DFT results

Within r²SCAN, HfNi2Si2 (100) [No. 129] (3.7 Å thick film) is found to have a mean nearest-neighbor separation of 2.339 Å, a slab thickness between the outermost nuclei of 2.269 Å and a shortest interatomic distance d_min of 2.236 Å.
Within GGA-PBEsol, a Sn atom occupying a Sb lattice site in Hf5Ga2Sb [No. 69] (1/4 substitution) is found to have an electronic density of states near the Fermi level (within about 0.4 eV) of 0.970 states/eV per atom.
Within HSE, a (11-20) film of ZrTa2WC4 (about 8 Å thick, with Nb for the outermost Ta) is found to have a theoretical band-gap energy of 0.00 eV.
Within GGA-PBEsol, an Ag atom occupying an Au lattice site (site 3 of 4) in Au4Ga3Sb3 [No. 156] (1/12 substitution) is found to have an electronic density of states near the Fermi level (within about 0.4 eV) of 0.362 states/eV per atom.
Within HSE, a La atom occupying a Zr lattice site in Zr2Si [No. 140] (1/16 substitution) (remark: doubtful: it includes the strain energy of another functional's geometry) is found to have a substitution energy E_sub of 1.89 eV.
Zn2Ta3NbN8 [R-3m] was studied in r²SCAN, where its mean atomic volume equals 11.8 Å^3/atom.
Within r²SCAN, a neutral Ba vacancy in Ba2LaRuO6 [R-3] (30-atom cell) (remark: not the ground state) is found to have an average outward movement of the atoms coordinating the defect site of 0.118 Å and a maximum host-atom displacement of 0.165 Å.
NaLiMnI4 [I-4] was studied in LDA, where its magnetization M equals 0.71 μ_B/atom.
Sr4ZnIn3 [No. 123] was studied in MACE-MPA-0 (machine-learned potential), where its bulk modulus equals 28 GPa.
PtPd2Cu [No. 63] was studied in GGA-PBEsol, where its ΔH_f equals -0.05 eV atom⁻¹.
Within GGA-PBEsol, a neutral O monovacancy in ScMnAsO [No. 129] (supercell of 32 atoms) (remark: doubtful) is found to have a total magnetization of the cell of 12.92 μ_B.
Within r²SCAN, V6MoRu [P4/mmm] is found to have a lattice constant a of 4.231 Å and a c-axis lattice parameter of 6.008 Å.
ZnCdHgO3 [No. 12] was studied in BEEF-vdW (remark: doubtful: the gap is so narrow that the bands may be inverted), where its conduction-band effective mass equals 0.23 mₑ.
Within GGA-PBEsol, a neutral Rh monovacancy (6-fold site) in AgRh5Se8 [No. 119] (relative to the pure elements, supercell of 28 atoms) is found to have a defect formation enthalpy ΔH_f of 1.90 eV.
Hf2Ge [No. 140] was studied in optB88-vdW, where its theoretical band-gap energy equals 0.00 eV. Experiment gives it a band gap of 0 eV (metallic, no gap).
A 2D slab of ZrNCl was studied in r²SCAN+rVV10, where its conduction band minimum below the vacuum level equals 4.50 eV.
AuAg3In [R3m] was studied in SevenNet-l3i5 (machine-learned potential), where its bulk modulus equals 77 GPa.
Cu4InSb [No. 216] was studied in LC-ωPBE, where its theoretical HOMO-LUMO gap equals 0.000 eV.
Cd substituting for Zn in Sr2ZnS3 [Pnma] (1 in 8) was studied in GGA-PBEsol, where its substitution energy E_sub equals 0.54 eV.
A neutral Si-on-Co antisite (next to 8 Co) in Co3Si [Fm-3m] (32-atom cell, Co-rich) was studied in r²SCAN-L (remark: doubtful: it includes the strain energy of another functional's geometry), where its defect formation enthalpy ΔH_f equals 0.30 eV.
A 2D slab of Tl2O2ClBr [No. 25] (1 ML) was studied in LAK (remark: doubtful), where its conduction band minimum below the vacuum level equals 6.27 eV.
Neutral H at an interstitial site in ZrPtSe2Te2 [No. 164] (relative to the pure elements, supercell of 24 atoms) was studied in rVV10, where its defect formation enthalpy ΔH_f equals 0.72 eV.
Within PET-OMAD-S (machine-learned potential), NbZnGa [No. 129] is found to have a lowest zone-center optical phonon frequency (negative if imaginary) of 69.29 cm-1.
Within TASK, Ti2Rh [Cmcm] is found to have a theoretical band-gap energy of 0.00 eV. Experiment gives Ti2Rh (phase not stated) a band gap of 0 eV (a metal, no gap).
MoWPd2Pt2 [No. 25] was studied in GGA-PBEsol, where its ΔH_f equals -0.28 eV atom⁻¹.
Cd4ZnSeTe4 (100) [No. 119] (9.0 Å thick film) was studied in HSE, where its ionization potential equals 5.80 eV.
Within r²SCAN, a Te atom occupying a Br lattice site (next to 2 K, 3 Rb and 1 Tl) in Rb2KTlBr4 [No. 10] (1/16 substitution) is found to have a lattice constant a of 8.313 Å, a length of lattice vector b of 4.827 Å, a c-axis lattice parameter of 8.307 Å, an average distance from the dopant site to its 6 nearest neighbors of 3.479 Å and an atomic volume change ΔΩ/Ω_0 of 0.805 %.
Within MS1, BaAgZn2Ga [No. 5] is found to have an electronic density of states near the Fermi level (within about 0.4 eV) of 0.494 states/eV per atom.
Within MS1, Fe8InGaAl6 [No. 69] (remark: doubtful: it includes the strain energy of another functional's geometry) is found to have an alloy formation enthalpy from the Pmmm parent compounds Fe4GaAl3 and Fe4InAl3 of 9.597 meV atom⁻¹.
An In atom occupying a Pb lattice site in NaAuPbSe2 [No. 2] (1/6 substitution) was studied in optB88-vdW, where its theoretical largest E_g near the Fermi energy equals 0.364 eV and its theoretical HOMO-LUMO gap equals 0.000 eV.
Within r²SCAN+SOC, BaLaAu4 (11-20) [No. 191] (7.1 Å thick film) (remark: doubtful: it includes the strain energy of another functional's geometry) is found to have an E_surf of 0.92 J/m2.
A neutral Ni monovacancy (site 1 of 4) in TaNi9Sb2 [No. 123] (relative to the pure elements, supercell of 48 atoms) was studied in GGA-PBEsol, where its defect formation enthalpy ΔH_f equals 2.19 eV.